At the r2SCAN0 level, InAl5Sb6 [R3, #146] shows a calculated E_g of 2.25 eV.
According to DFT (LDA), LaAlGa2 [P-3m1] has an average DOS within approximately ±0.2 eV of the Fermi level of 0.539 states/eV per atom.
According to HSE06+D3, LaFClI [R3m, #160] (biaxially strained by -1.5% in the (0001) plane) has a lattice parameter along the a axis of 4.162 angstrom, a c lattice constant of 22.20 angstrom, a theoretical density of 4.790 g/cm^3, a mean nearest-neighbor separation of 2.770 angstrom, a shortest Cl–neighbor distance in the first coordination shell of 2.959 angstrom and a longest Cl bond length in the first coordination shell of 2.965 angstrom.
At the BLYP level, Y3Ir2Zn [P4/mmm, #123] (remark: doubtful) shows an average DOS within approximately ±0.2 eV of the Fermi level of 0.613 states/eV per atom.
At the DFT-HSE06 level, AgScSe2 [I-42d, #122] shows an atomic volume of 28.0 Å³ per atom.
At the DFT-HSE06 level, clausthalite (PbSe) ([111] axis strained uniaxially by -3.6%) shows a calculated E_g of 0.42 eV. Experimentally, unstrained PbSe (Fm-3m) has a band gap of 0.26 eV (295 K, optical absorption edge).
According to PET-OMAD-S (machine-learned potential), KIn2Cu3P2 [R-3m, #166] (at the lattice parameters of KNa2Cu3P2) (remark: without LO-TO splitting) has a highest Γ-point phonon frequency of 352 cm-1.
According to DFT-PBEsol, Mg3Te2S [Cc, #9] (1.5 GPa) has an ε(0) of 7.7.
According to DFT-HSE06, YHfSb [I4/mmm, #139] has a calculated E_g of 0.00 eV.
According to MACE-MPA-0 (machine-learned potential), YGe2TaO8 [I-4m2, #119] has a C44 of 71.56 GPa, a Poisson's ratio (Voigt–Reuss–Hill average) of 0.321, a polycrystalline P-wave velocity of 6.849 km/s, a transverse acoustic velocity v_T in polycrystalline form of 3.518 km/s and a θ_D^el of 508.1 K.
At the DFT (LDA) level, Cu2SiS3 [Imm2, #44] (biaxially strained by -1.5% in the (010) plane) shows an E_strained − E_unstrained of 4.509 meV per atom and a ⟨σ_∥⟩ (tension positive) of -2.753 GPa.
At the DFT-r2SCAN level, YNiCuSi2 [I-4m2, #119] shows a calculated E_g of 0.00 eV.
According to DFT-HSE06, AgInSn2 [P4/mmm] has an atomic volume of 24.7 Å³ per atom.
At the DFT-PBEsol level, Ba3NiO4 [I4/mmm, #139] (remark: without LO-TO splitting) shows a highest Γ-point phonon frequency of 589 cm-1.
According to DFT-PBEsol, CaZn5S4Te2 [P3m1, #156] (remark: without LO-TO splitting) has a highest Γ-point phonon frequency of 331 cm-1.
According to DFT-HSE06, Ti2Rh [I4/mmm, #139] has an atomic volume of 15.1 Å³ per atom.
According to PET-OMat-S (machine-learned potential), Ru4CuAl5 [P4/mmm, #123] has an E_f of -0.59 eV atom⁻¹.
According to DFT-HSE06, KCoO2 [P4/nmm, #129] (remark: not the ground state) has an E_f of -1.46 eV atom⁻¹.
According to rVV10, MoNbS2Se2 [P-6m2, #187] has a bulk modulus B_0 of 51 GPa.
According to DFT-PBEsol, HfIrRhIn [I-4m2] has a C13 of 169.4 GPa, a C33 of 310.9 GPa, a C44 of 110.3 GPa, a direction-averaged ω_p of 4.890 eV, a c-axis unscreened plasma energy of 8.023 eV and a product of resistivity and electron mean free path, averaged over directions of 16.62 10⁻¹⁶ Ω m².
According to DFT-HSE06, Ti2MoAl3 [Cmmm, #65] has an E_f of -0.38 eV atom⁻¹.
According to r2SCAN+rVV10, MgTi [P-6m2, #187] has an average DOS within approximately ±0.2 eV of the Fermi level of 0.688 states/eV per atom.
According to DFT-r2SCAN, Ta4FeCo [I422, #97] has an average DOS within approximately ±0.2 eV of the Fermi level of 0.944 states/eV per atom.
According to DFT-HSE06, Sr4SbPBr2 [I-4m2, #119] has an atomic volume of 34.5 Å³ per atom.